Simulation summary

We ran GGA-PBE on InCuO (space group Aem2) (-1% uniaxial strain along [100]) and found that its DOS near EF (about ±0.4 eV) is 0.196 states/eV per atom, its strain energy Es is 0.089 meV per atom and its axial stress under uniaxial loading (tensile positive) is -0.138 GPa.

When PtNiSi (space group P63/mmc) (at 7.5 GPa) is calculated with GGA-PBEsol, the calculated E_gap is 0.0 eV. As measured, PtNiSi (P-62m) at ambient pressure has a band gap of 0 eV (metallic, no gap).

When Cd6SeTe5 (space group P-3m1, no. 164) is calculated with GGA-PBEsol, the mass density is 7.333 g/cc, the mean nearest-neighbour distance is 2.955 angstrom, the a-axis length is 4.179 angstrom, the length of lattice vector c is 20.83 angstrom and the average distance from the Cd site to its 6 nearest neighbors is 2.973 angstrom.

We ran GGA-PBE on FeCoO2 (space group P-3m1, no. 164) (remark: doubtful: it includes the strain energy of another functional's geometry) and found that its E_f is -0.7 eV atom⁻¹.

When ordered Ba0.5Ca0.5TiO3 (space group I-42m, no. 121) is calculated with r²SCAN, the mean atomic volume is 12 Å^3/atom.

We ran RPBE on a nanosheet of GeTe (biaxially strained in plane by -1.5%) and found that its IP is 4.1 eV.

When Li2AgAl (space group Fm-3m, no. 225) is calculated with RPBE, the E_f is -0.1 eV atom⁻¹.

We ran AM05 on W2RuAl5 (space group P4/mmm) and found that its mean atomic volume is 15 Å^3/atom.

When coccinite (HgI2) (biaxial ε∥ = +1.2%, (001) plane) is calculated with PBE+D3(BJ) (remark: doubtful), the direction-averaged optical dielectric constant is 6.407 and the n_avg (long-wavelength limit, mean over directions) is 2.531. Measurements on unstrained HgI2 (P42/nmc) find a refractive index of 2.7 (at 589 nm, higher of two listed values).

When Na4Fe3ZnAs4 (space group Pmm2, no. 25) (under uniaxial strain of +1% in the [100] direction) is calculated with GGA-PBE, the a-axis length is 3.979 angstrom, the b-axis lattice constant is 7.916 angstrom, the length of lattice vector c is 7.265 angstrom, the mass density is 4.532 g/cc, the mean nearest-neighbour distance is 2.631 angstrom and the shortest Fe nearest-neighbour distance is 2.413 angstrom.

We ran GGA-PBE on GaP (space group P63mc) (on the lattice of GaAs) and found that its calculated minimum direct band gap is 0.600 eV. In experiments on GaP (P63mc), the band gap is 2.19 eV (nanostructure, film, 10 K, photoluminescence excitation).

We ran GGA-PBE on ordered Al0.75Sc0.25N (space group P-43m, no. 215) (under uniaxial strain of +1.6% in the [110] direction) and found that its mass density is 3.227 g/cc, its mean nearest-neighbour distance is 1.948 angstrom, its shortest N nearest-neighbour distance is 1.931 angstrom, its distance from N to its farthest first-shell neighbor is 2.070 angstrom and its average lateral strain is -0.475 %.

When SrAl4 (space group I4/mmm, no. 139) is calculated with GGA-PBEsol, the a-axis length is 4.413 angstrom, the length of lattice vector c is 11.20 angstrom, the mass density is 2.979 g/cc, the mean nearest-neighbour distance is 2.780 angstrom, the shortest Al nearest-neighbour distance is 2.592 angstrom and the distance from Al to its farthest first-shell neighbor is 2.670 angstrom. When SrAl4 (I4/mmm) is measured, a = 4.461, c = 11.209 Å and the density is 2.948 g/cm³ (X-ray density).

We ran PBEsol+D3(BJ) on Ga2AlAs3 (space group Imm2, no. 44) (biaxial ε∥ = +1%, (001) plane) and found that its calculated minimum direct band gap is 0.928 eV.

When ordered In0.5Ga0.5P (space group P3m1, no. 156) is calculated with r2SCANh, the calculated minimum direct band gap is 1.849 eV. In experiments on In0.5Ga0.5P (alloy, F-43m), the band gap is 1.98 eV.

We ran GGA-PBEsol on Cu2ZnSnS4 (space group I-4, no. 82) (biaxial ε∥ = +1.6%, (001) plane) and found that its strain perpendicular to the (001) plane is -2.057 %.

We ran mBJ on AsAl2BN4 (space group Cm, no. 8) (under 6 GPa) and found that its calculated minimum direct band gap is 2.481 eV.

When LaIrSi3 (space group I4mm, no. 107) is calculated with r²SCAN, the mean atomic volume is 18 Å^3/atom. When it is measured, the volume is 17.99 Å³/atom (diffraction).

We ran r²SCAN on NaCuBr2 (space group R-3m, no. 166) and found that its calculated minimum direct band gap is 1.861 eV.

We ran GGA-PBEsol on ordered CoGa0.5Al0.5 (space group P4/mmm, no. 123) (under uniaxial strain of +2% in the [110] direction) and found that its a-axis length is 2.863 angstrom, its length of lattice vector c is 5.591 angstrom, its mass density is 7.775 g/cc, its mean nearest-neighbour distance is 2.442 angstrom, its shortest Ga nearest-neighbour distance is 2.440 angstrom and its distance from Ga to its farthest first-shell neighbor is 2.474 angstrom.

When GeSb2Se2Te2 (space group I-4m2, no. 119) is calculated with PET-MAD-S 1.6 (machine-learned potential), the wavenumber of the lowest-lying optical phonon at the Brillouin zone centre (negative if imaginary) is -120.4 cm^-1.

We ran GGA-PBE on MoNbS4 (space group P-6m2, no. 187) and found that its DOS near EF (about ±0.2 eV) is 0.429 states/eV per atom.

We ran DFT-LDA on γ′-Fe4C (space group Pm-3m) (spins ferromagnetic) and found that its DOS near EF (about ±0.4 eV) is 1.087 states/eV per atom, its spin polarization P close to the Fermi level is -37.87 % and its largest on-site spin moment is 2.984 Bohr magnetons.

When ordered W0.25Mo0.75Se1.5Te0.5 (space group P3m1, no. 156) (under uniaxial strain of -2% in the [1-100] direction) is calculated with rev-vdW-DF2, the mean atomic volume is 21 Å^3/atom.